Crystal & Symmetry & System & Functional & Remark & Result & lab value \\
\hline
Bi₁₂SnO₂₀ & I23 & -3.6% uniaxial deformation along [111] & DFT-LDA & - & theoretical smallest direct gap 2.554 eV & - \\
IrAl₃ & P3̄m1 & - & HSE & - & theoretical band gap 0.00 eV & - \\
Mg₈Cu₂AlZn & P422 & -0.5% uniaxial deformation along [001] & r²SCAN & - & mean transverse strain 0.112 % & - \\
cubic perovskite BaSiO₃ & - & - & MS-PBEl & doubtful & hole mass (harmonic mean over directions) 0.936 m_e & - \\
Y₄Se₃OF₄ & I4mm & - & GGA-PBEsol & - & volume 17.0 Å³ per atom & - \\
ordered ZnZr₀.₅Ti₀.₅ & P4mm & in the unit cell of Mg₂ZrTi & GGA-PBEsol & - & density of states within about 0.2 eV of the Fermi level 0.795 states/eV per atom; mean Fermi velocity 3.499 10⁵ m/s; Drude plasma energy (mean over directions) 4.372 eV; Drude plasma energy (in the basal plane) 4.627 eV; Drude plasma energy (along c) 3.811 eV; resistivity times mean free path, ρλ (mean over directions) 13.18 10⁻¹⁶ Ω m² & - \\
BaZrN₂ & P4/nmm & - & DFT-LDA & - & theoretical band gap 0.97 eV & band gap 1.97 eV (polycrystal, optical absorption edge) \\
YScO₃ & Pnma & - & r²SCAN & - & lowest optical phonon at the zone centre (negative if imaginary) 95.65 cm⁻¹; mean electronic relative permittivity 4.346; long-wavelength refractive index (mean over directions) 2.085 & - \\
rhombohedral InSe & - & sheared by +3.38% between the [11̄00] and [112̄0] axes & DFT-LDA & - & energy relative to the unstrained cell 2.358 meV/atom; shear stress 0.794 GPa & - \\
TiMoN₂ & I4₁/amd & in the unit cell of TiNbN₂ & MS1 & - & theoretical band gap 0.00 eV & - \\
AlGaSnI₆ & R3 & +1% uniaxial deformation along [11̄00] & rVV10 & without LO-TO splitting & top optical phonon 348 cm⁻¹ & - \\
WNi4 & I4/m & +2.4% uniaxial strain along [110] & HSE & - & density of states within about 0.2 eV of the Fermi level 0.502 states/eV per atom; energy relative to the unstrained cell 4.532 meV/atom; uniaxial stress, positive in tension 5.380 GPa & - \\
SrPdP & I41md & -0.5% uniaxial strain along [100] & HSE & - & theoretical band gap 0.00 eV & - \\
Cs₂Cd₂SnTe₄ & C2/m & - & HSE & - & theoretical smallest direct gap 1.827 eV & - \\
PbF4 & I41/amd & - & HSE & - & theoretical band gap 3.53 eV & - \\
ordered Mo₀.₂₅W₀.₇₅O₃ & Pm & (001) biaxial strain, ε = +1.6% & optB86b-vdW & - & volume 14.4 Å³ per atom & - \\